Simulation summary

When GaAl2N3 in Imm2 is calculated with DFT-LDA, the calculated smallest direct gap is 3.400 eV. When GaAl2N3 (alloy, P63mc) is measured, the band gap is 4.87 eV (film, optical transmittance and reflectance).
When ordered Cd0.75Zn0.25S in P-43m is calculated with hybrid DFT (HSE06), the calculated smallest direct gap is 2.355 eV.
We ran TASK on ordered Ta0.5Nb0.5VO5 in Amm2 and found that its calculated smallest direct gap is 2.268 eV.
When Ba2TlInBr5Cl in P1 is calculated with DFT (r2SCAN), the calculated smallest direct gap is 3.913 eV.
When ordered AlAs0.25Sb0.75 in P-4m2 (uniaxial strain ε = -2% along [100]) is calculated with RS-DDH, the calculated smallest direct gap is 1.280 eV.
When LiVCoAl in F-43m (under biaxial strain of +2.4% in the (001) plane) is calculated with hybrid DFT (HSE06), the calculated smallest direct gap is 1.230 eV, the energy relative to the unstrained cell is 12.02 meV/atom and the mean in-plane stress, positive in tension is 6.768 GPa.
When rock-salt BaO in Fm-3m (+2.4% biaxial strain in the (001) plane) is calculated with hybrid DFT (HSE06), the calculated smallest direct gap is 3.118 eV. Measurements on unstrained BaO (NaCl type, Fm-3m) find a smallest direct gap of 3.98 eV (single crystal, 2 K, direct gap at X point).
When ordered Mg0.2Hg0.8S in R3m is calculated with B1WC, the calculated smallest direct gap is 0.743 eV.